First-principles data

## Ru3AsP in P-3m1, 2 + 2 superlattice
PET-OMAD-S (machine-learned potential) results
elastic modulus C44: 110.5 GPa
Poisson's ratio νH in the Hill approximation: 0.358
polycrystalline longitudinal sound velocity: 5.620 km s⁻¹
transverse elastic wave velocity in the polycrystal: 2.645 km s⁻¹
θD from the mean sound velocity: 365.7 K

## Y₄Ru₂Zn₂BC in P4/mmm, (1+1) SL
MACE-MPA-0 (machine-learned potential) results
elastic modulus C44: 21.76 GPa
Poisson's ratio νH in the Hill approximation: 0.316
polycrystalline longitudinal sound velocity: 4.859 km s⁻¹
transverse elastic wave velocity in the polycrystal: 2.518 km s⁻¹
θD from the mean sound velocity: 309.7 K

## RbAlAsH in R3m
PET-MAD-S 1.6+D3(BJ) (machine-learned potential) results
elastic modulus C44: 24.71 GPa
highest Γ-point phonon frequency of the simulation cell: 1639 cm-1
Poisson's ratio νH in the Hill approximation: 0.213
polycrystalline longitudinal sound velocity: 4.601 km s⁻¹
transverse elastic wave velocity in the polycrystal: 2.777 km s⁻¹
θD from the mean sound velocity: 322.8 K

## TaRh in P4/mmm
SevenNet-l3i5 (machine-learned potential) results
elastic modulus C44: 56.67 GPa
Poisson's ratio νH in the Hill approximation: 0.422
polycrystalline longitudinal sound velocity: 4.500 km s⁻¹
transverse elastic wave velocity in the polycrystal: 1.657 km s⁻¹
θD from the mean sound velocity: 221.8 K

## Ag₂AuIn in P3m1
PET-OMAD-S (machine-learned potential) results
elastic modulus C44: 34.91 GPa
highest Γ-point phonon frequency of the simulation cell: 166.2 cm-1
Poisson's ratio νH in the Hill approximation: 0.385
polycrystalline longitudinal sound velocity: 3.326 km s⁻¹
transverse elastic wave velocity in the polycrystal: 1.441 km s⁻¹
θD from the mean sound velocity: 184.4 K

## SrO in P63/mmc
r2SCAN results
elastic modulus C44: 38.01 GPa
Poisson's ratio νH in the Hill approximation: 0.271
polycrystalline longitudinal sound velocity: 5.524 km s⁻¹
transverse elastic wave velocity in the polycrystal: 3.098 km s⁻¹
θD from the mean sound velocity: 399.8 K
experimental value: SrO (Fm-3m): Poisson's ratio = 0.235 (isotropic average of measured elastic constants); SrO (phase not stated): transverse speed of sound = 3.584 km/s (80 K, Hill average of single-crystal elastic constants); SrO (rock salt, Fm-3m): longitudinal speed of sound = 5.817 km/s (single crystal, 298 K, Hill average from single-crystal constants, ultrasonic pulse), Debye temperature = 438.5 K (296 K, from elastic constants, Hill average of single-crystal elastic constants, ultrasonic pulse)

## TaVIr₂ in P4/mmm, (1+1) SL
PET-OMat-S (machine-learned potential) results
elastic modulus C44: 134.7 GPa
Poisson's ratio νH in the Hill approximation: 0.300
polycrystalline longitudinal sound velocity: 4.969 km s⁻¹
transverse elastic wave velocity in the polycrystal: 2.654 km s⁻¹
θD from the mean sound velocity: 358.0 K

## Co₂CuAl₂ in I4mm
PET-OMat-S (machine-learned potential) results
elastic modulus C44: 126.7 GPa
highest Γ-point phonon frequency of the simulation cell: 357.9 cm-1
Poisson's ratio νH in the Hill approximation: 0.274
polycrystalline longitudinal sound velocity: 6.483 km s⁻¹
transverse elastic wave velocity in the polycrystal: 3.619 km s⁻¹
θD from the mean sound velocity: 526.9 K

## CoIn₂ in P4/mmm
SevenNet-0 (machine-learned potential) results
elastic modulus C44: 15.43 GPa
highest Γ-point phonon frequency of the simulation cell: 205.7 cm-1
Poisson's ratio νH in the Hill approximation: 0.387
polycrystalline longitudinal sound velocity: 3.941 km s⁻¹
transverse elastic wave velocity in the polycrystal: 1.690 km s⁻¹
θD from the mean sound velocity: 210.4 K

## ZrIr₂Cu in P4/mmm
PET-OMat-S (machine-learned potential) results
elastic modulus C44: 112.1 GPa
Poisson's ratio νH in the Hill approximation: 0.301
polycrystalline longitudinal sound velocity: 4.825 km s⁻¹
transverse elastic wave velocity in the polycrystal: 2.574 km s⁻¹
θD from the mean sound velocity: 344.9 K

## Hf6Ge2N in P-31m
PET-MAD-S 1.6 (machine-learned potential) results
elastic modulus C44: 56.42 GPa
highest Γ-point phonon frequency of the simulation cell: 414.0 cm-1
Poisson's ratio νH in the Hill approximation: 0.320
polycrystalline longitudinal sound velocity: 3.953 km s⁻¹
transverse elastic wave velocity in the polycrystal: 2.036 km s⁻¹
θD from the mean sound velocity: 251.8 K

## Y2MoO2 in I4/mmm
PBEsol results
elastic modulus C44: 29.55 GPa
highest Γ-point phonon frequency of the simulation cell: 525.6 cm-1
largest on-site spin moment: 2.838 μB
Poisson's ratio νH in the Hill approximation: 0.309
polycrystalline longitudinal sound velocity: 4.831 km s⁻¹
transverse elastic wave velocity in the polycrystal: 2.538 km s⁻¹

## NbAs in I4₁md
HSE06 results
elastic modulus C44: 89.89 GPa
Poisson's ratio νH in the Hill approximation: 0.272
polycrystalline longitudinal sound velocity: 6.224 km s⁻¹
transverse elastic wave velocity in the polycrystal: 3.484 km s⁻¹
θD from the mean sound velocity: 446.9 K
experimental value: Debye temperature = 450 K (Weyl semimetal phase, single crystal, calorimetric, thermal relaxation calorimetry)

## NbMo₂Al in P4/mmm
PET-MAD-S 1.6 (machine-learned potential) results
elastic modulus C44: 104.5 GPa
highest Γ-point phonon frequency of the simulation cell: 335.1 cm-1
Poisson's ratio νH in the Hill approximation: 0.315
polycrystalline longitudinal sound velocity: 5.769 km s⁻¹
transverse elastic wave velocity in the polycrystal: 2.999 km s⁻¹
θD from the mean sound velocity: 398.1 K

## NbS₂H in R3m
HSE06+D3(BJ) results
elastic modulus C44: 23.58 GPa
Poisson's ratio νH in the Hill approximation: 0.220

## YBiO3 in P-3m1, 2 + 2 superlattice
SevenNet-0 (machine-learned potential) results
elastic modulus C44: 44.78 GPa
Poisson's ratio νH in the Hill approximation: 0.384
polycrystalline longitudinal sound velocity: 4.678 km s⁻¹
transverse elastic wave velocity in the polycrystal: 2.032 km s⁻¹
θD from the mean sound velocity: 278.3 K